Simulation summary

When GaAlAs2 in R-3m, no. 166 is calculated with PBEsol, the average volume per atom is 18.5 Å^3/atom. We ran PBEsol on fluorite-type AuGa2 (same cell size and shape as PtGa2) and found that its average nearest-neighbor distance is 2.564 Å and its average distance from the Au site to its 8 nearest neighbors is 2.564 Å. Experimentally, unstrained BP (zinc blende, F-43m) has a highest zone-centre phonon of 794 cm⁻¹ (300 K, Raman scattering). When zinc-blende BP in F-43m, no. 216 (+2.4% biaxial strain parallel to (001)) is calculated with PBEsol (remark: without LO-TO splitting), the top zone-centre optical mode is 785 cm⁻¹. When Sc2CuAu in P4/mmm, no. 123 is calculated with r2SCAN, the average volume per atom is 18.3 Å^3/atom. We ran PBE on GaAl2PAs2 in Cm and found that its computed direct gap E_g,dir is 1.563 eV. When 2H-SnS2 (under an applied pressure of 6 GPa) is calculated with r2SCAN+D3(BJ), the average volume per atom is 20.2 Å^3/atom. When AgCu2Al in P-3m1, no. 164 is calculated with r2SCAN, the formation energy from the elements is -0.01 eV per atom. Experiment gives CsCdF3 (Pm-3m) a bulk modulus of 63.31 GPa (perovskite (cubic), 298 K, adiabatic, ultrasonic pulse). We ran PET-OMAD-S (machine-learned potential) on perovskite CsCdF3 and found that its bulk modulus B is 62 GPa. When unstrained InP (F-43m) is measured, the bulk modulus is 72.5 GPa. We ran PBEsol on ZB InP (ε_[111] = -1.2%, uniaxial) and found that its bulk modulus B is 68 GPa. We ran PET-OMAD-S (machine-learned potential) on TiNb3H8 in Pm-3m, no. 221 and found that its average volume per atom is 7.5 Å^3/atom. Experiment gives C (Fd-3m) a bulk modulus of 440 GPa (diamond). When C in Fd-3m, no. 227 is calculated with PET-OMAD-S (machine-learned potential), the bulk modulus B is 424 GPa. We ran optB86b-vdW on Ti2NbCN2 in I4/mmm, no. 139 and found that its formation energy from the elements is -1.49 eV per atom.